First-principles data

HfZr3S8 (R-3m) was studied in SevenNet-0 (machine-learned potential), where its volume equals 20 Å³/atom.
Within Stillinger-Weber (force field), CdHgSe2 (P3m1) (+0.75% uniaxial strain along [1-100]) is found to have a volume of 28 Å³/atom.
Within optB88-vdW, chalcopyrite-type ZnSnSb₂ (at a pressure of 1 GPa) is found to have a volume of 32 Å³/atom.
Within EAM (force field), NiFe (Fmmm, orthorhombic) ([100] axis strained uniaxially by +2%) is found to have a volume of 11 Å³/atom. In experiments on unstrained NiFe (P4/mmm), the volume is 11.49 Å³/atom (diffraction).
Within DFT-PBE, zinc-blende CdS (F4̄3m, cubic) (at a pressure of 2 GPa) is found to have a volume of 26 Å³/atom. Measurements on CdS (F-43m) at ambient pressure find a volume of 24.81 Å³/atom (diffraction).
KCuH₃ (I4/mcm, tetragonal) (+3% isotropic strain within the (001) plane) was studied in DFT-PBE, where its volume equals 13 Å³/atom.
Sc₂AlN₃ (C2/m, monoclinic) (ordered, space group C2/m, 39% unlike pairs) was studied in DFT-PBEsol, where its volume equals 10 Å³/atom.
TiNbAlC (P6̄m2, hexagonal) (+0.8% isotropic strain within the (0001) plane) was studied in PET-OMAD-S (machine-learned potential), where its volume equals 14 Å³/atom.
Within PET-MAD-S 1.6 (machine-learned potential), V6GaSi (Pm-3) is found to have a volume of 13 Å³/atom.
ZrGeO₄ (Cmmm, orthorhombic) was studied in MACE-MPA-0 (machine-learned potential), where its volume equals 12 Å³/atom. Experiment gives ZrGeO4 (I41/a) a volume of 10.41 Å³/atom (diffraction).
ZrNiCu (P6̄2m, hexagonal) ([11̄00] axis strained uniaxially by +0.75%) was studied in DFT-PBE, where its volume equals 15 Å³/atom.
Within MS2, InBi (P4/nmm, tetragonal) is found to have a volume of 29 Å³/atom. In the lab, it shows a volume of 29.88 Å³/atom (diffraction).
InBP₂ (P6̄m2, hexagonal) was studied in rVV10, where its volume equals 24 Å³/atom.
Within PET-OMat-S (machine-learned potential), IrCoNi₂Si₄ (Pm, monoclinic) (+1.2% isotropic strain within the (001) plane) is found to have a volume of 13 Å³/atom.
Ba₃O₂S (I4/mmm, tetragonal) was studied in SevenNet-0 (machine-learned potential), where its volume equals 27 Å³/atom.
HfTi₂IrSi₄ (Pm, monoclinic) (-1.2% isotropic strain within the (001) plane) was studied in DFT-PBE, where its volume equals 15 Å³/atom.
CsCuI₃ (P6₃/mmc, hexagonal) was studied in DFT-PBE, where its volume equals 40 Å³/atom.
Fe₂S₃ (R3̄c, rhombohedral) was studied in CHGNet 0.3.0 (machine-learned potential) (remark: doubtful: it relaxed to a cell whose proportions differ from the given one's by over 8%), where its volume equals 14 Å³/atom.
LaLi2In (Fm-3m) (at 0.5 GPa) was studied in DFT-PBEsol, where its volume equals 21 Å³/atom.
Within SevenNet-0 (machine-learned potential), Ba₂ZrTaO₆ (P4/mmm, tetragonal) is found to have a volume of 15 Å³/atom.
Within DFT-r2SCAN, zinc-blende TaC is found to have a volume of 14 Å³/atom. Measurements on TaC (Fm-3m) find a volume of 11.04 Å³/atom (diffraction).
Within DFT-PBE, LuAl₃O₆ (R3, rhombohedral) (+1.5% isotropic strain within the (112̄0) plane) is found to have a volume of 10 Å³/atom.
alpha-cristobalite-like CO₂ ([001] axis strained uniaxially by +1%) was studied in DFT-PBE, where its volume equals 8 Å³/atom. Experiment gives unstrained CO2 (Pa-3) a volume of 14.82 Å³/atom (150 K, diffraction).
Nb₂C (Pnma, orthorhombic) (+1.5% isotropic strain within the (001) plane) was studied in PET-OMAD-S (machine-learned potential), where its volume equals 14 Å³/atom.
Nb₆InPb (Pm3̄, cubic) (-1.5% isotropic strain within the (001) plane) was studied in DFT-PBEsol, where its volume equals 18 Å³/atom.
Ni3Cu3Sn2 (Pmm2) (+3% biaxial strain in the (100) plane) was studied in PET-OMat-S (machine-learned potential), where its volume equals 14 Å³/atom.
Within SevenNet-l3i5 (machine-learned potential), TiIr₂NbO₈ (Cmmm, orthorhombic) (at a pressure of 4 GPa) is found to have a volume of 11 Å³/atom.
Th₂Sb₂SeS (P2₁/m, monoclinic) (at a pressure of 3 GPa) was studied in SevenNet-l3i5 (machine-learned potential), where its volume equals 25 Å³/atom.
Within PET-OMAD-S+D3(BJ) (machine-learned potential), Ca₂TiGeN₄ (I4̄, tetragonal) ([100] axis strained uniaxially by -1%) is found to have a volume of 13 Å³/atom.
Within DFT-PBEsol, HfRuPtSi₂ (I4̄m2, tetragonal) is found to have a volume of 15 Å³/atom.
Within PBE+D3(BJ), ordered In₀.₅Ga₀.₅Te (P3̄m1, trigonal) is found to have a volume of 33 Å³/atom.
Within r²SCAN+rVV10, SnMoS4 (P3m1) is found to have a volume of 21 Å³/atom.